[MACE-MPA-0 (machine-learned potential)] BaLa₂Se₃ (#164) (remark: without LO-TO splitting): highest optical phonon frequency at Γ = 161 cm⁻¹
[PET-OMat-S (machine-learned potential)] Zn4SSeTe2 (Cm), +3% uniaxial strain along [010] (remark: without LO-TO splitting): highest optical phonon frequency at Γ = 276 cm⁻¹
[optPBE-vdW] WMoIrPt (#47) (remark: without LO-TO splitting): highest optical phonon frequency at Γ = 179 cm⁻¹
[DFT (r2SCAN)] Mg3CdSTe3 (R3m) (remark: without LO-TO splitting): highest optical phonon frequency at Γ = 296 cm⁻¹
[DFT (r2SCAN)] RbScO2 (P63/mmc), at 1.5 GPa (remark: without LO-TO splitting): highest optical phonon frequency at Γ = 608 cm⁻¹
[hybrid DFT (HSE06)] WMoRhCu (#47) (remark: without LO-TO splitting): highest optical phonon frequency at Γ = 238 cm⁻¹
[DFT (r2SCAN)] YVO₄ (#141), +1.5% [001] uniaxial strain (remark: without LO-TO splitting): highest optical phonon frequency at Γ = 910 cm⁻¹ [observed: unstrained YVO4 (I41/amd): highest zone-centre phonon = 891 cm⁻¹ (powder, FT-Raman)]
[DFT (PBEsol)] LiCdPS₄ (#82) (remark: without LO-TO splitting): highest optical phonon frequency at Γ = 546 cm⁻¹
[DFT-LDA] GaAlNP (#156), -2.25% [112̄0] uniaxial strain (remark: without LO-TO splitting): highest optical phonon frequency at Γ = 720 cm⁻¹
[r²SCAN+D3(BJ)] beta-InSe (P63/mmc), +2% uniaxial strain along [1-100] (remark: without LO-TO splitting): highest optical phonon frequency at Γ = 226 cm⁻¹ [observed: unstrained InSe (P63/mmc): highest zone-centre phonon = 227 cm⁻¹ (micro-Raman at room temperature)]
[DFT (r2SCAN)] Sc₆Bi₂SbS₃ (#12), -1.6% [010] uniaxial strain (remark: without LO-TO splitting): highest optical phonon frequency at Γ = 302 cm⁻¹
[hybrid DFT (HSE06)] In₂Ga₂S₅Se (#5), [100] axis strained by -4.5%, remaining dimensions unchanged (remark: without LO-TO splitting): highest optical phonon frequency at Γ = 386 cm⁻¹
[DFT (PBEsol)] PtZnF₄ (#82), same cell size and shape as PdZnF₄ (remark: without LO-TO splitting): highest optical phonon frequency at Γ = 578 cm⁻¹
[MACE-MPA-0 (machine-learned potential)] NaIn₂GaBr₄ (#10) (remark: without LO-TO splitting): highest optical phonon frequency at Γ = 119 cm⁻¹
[DFT (PBEsol)] HgGa₄P₄Te (#160), same cell size and shape as HgGa₄P₄Se (remark: without LO-TO splitting): highest optical phonon frequency at Γ = 377 cm⁻¹
[hybrid DFT (HSE06)] BaIrRh (#74) (remark: without LO-TO splitting): highest optical phonon frequency at Γ = 174 cm⁻¹
[DFT (PBEsol)] CdZn2HgSeTe3 (Cm), +1% biaxial strain in the (001) plane (remark: without LO-TO splitting): highest optical phonon frequency at Γ = 182 cm⁻¹
[MACE-MPA-0 (machine-learned potential)] Nb₄WC₂N₃ (#187) (remark: without LO-TO splitting): highest optical phonon frequency at Γ = 603 cm⁻¹
[MACE-MPA-0 (machine-learned potential)] Nb4V2Mo3 (P-3m1) (remark: without LO-TO splitting): highest optical phonon frequency at Γ = 241 cm⁻¹
[DFT (r2SCAN)] SrSc₂O₄ (#40), +1% biaxial strain parallel to (010), zero out-of-plane strain (remark: without LO-TO splitting): highest optical phonon frequency at Γ = 731 cm⁻¹
[DFT (r2SCAN)] MgZn₅S₂Te₄ (#156), P = 6 GPa (remark: without LO-TO splitting): highest optical phonon frequency at Γ = 429 cm⁻¹
[SevenNet-l3i5 (machine-learned potential)] MgMnO₃ (#148) (remark: not the ground state; without LO-TO splitting): highest optical phonon frequency at Γ = 629 cm⁻¹
[PET-OMat-S (machine-learned potential)] MnP-type PtGe (Pnma), -3% biaxial strain in the (001) plane (remark: without LO-TO splitting): highest optical phonon frequency at Γ = 245 cm⁻¹
[DFT (PBEsol)] Ga₃AlPAs₃ (#156) (remark: without LO-TO splitting): highest optical phonon frequency at Γ = 375 cm⁻¹
[hybrid DFT (HSE06)] In₃GaAl₂N₆ (#156), under biaxial strain of -2.4% in the (0001) plane (remark: without LO-TO splitting): highest optical phonon frequency at Γ = 836 cm⁻¹
[hybrid DFT (HSE06)] AgYSn₂ (#123) (remark: without LO-TO splitting): highest optical phonon frequency at Γ = 188 cm⁻¹
[rVV10] ZrS₂ (#166) (remark: without LO-TO splitting): highest optical phonon frequency at Γ = 311 cm⁻¹ [observed: ZrS2 (P-3m1): highest zone-centre phonon = 335 cm⁻¹ (Raman at room temperature)]
[hybrid DFT (HSE06)] MgScS₂ (#166) (remark: without LO-TO splitting): highest optical phonon frequency at Γ = 314 cm⁻¹
[PET-OMat-S+D3(BJ) (machine-learned potential)] alpha-CO, P = 1 GPa (remark: without LO-TO splitting): highest optical phonon frequency at Γ = 2140 cm⁻¹ [observed: CO (P213) at ambient pressure: highest zone-centre phonon = 2139 cm⁻¹ (Raman scattering)]
[DFT-LDA] CuPtAg₄ (#12) (remark: without LO-TO splitting): highest optical phonon frequency at Γ = 226 cm⁻¹
[vdW-DF] HgP2 (P63/mmc), at 8 GPa (remark: doubtful: it relaxed to a cell whose proportions differ from the given one's by over 8%; without LO-TO splitting): highest optical phonon frequency at Γ = 460 cm⁻¹
[DFT (PBEsol)] Ta₂VMo (#225) (remark: without LO-TO splitting): highest optical phonon frequency at Γ = 247 cm⁻¹